Computed values

r2SCAN+rVV10 run on O4TbV [I41/amd] finished: orientation-averaged shear modulus G = 53.1 GPa, polycrystalline elastic modulus E = 142 GPa, isotropic Poisson ratio ν = 0.340, stiffness matrix element C11 = 272 GPa, stiffness matrix element C12 = 51.9 GPa, stiffness matrix element C13 = 91.4 GPa; vs observed: C11 = 240 GPa, C12 = 55 GPa
BEEF-vdW run on NaVSi2O6 [C2/c] finished: orientation-averaged shear modulus G = 67.2 GPa, polycrystalline elastic modulus E = 168 GPa, isotropic Poisson ratio ν = 0.247, stiffness matrix element C11 = 204 GPa, stiffness matrix element C12 = 81.6 GPa, stiffness matrix element C13 = 46.7 GPa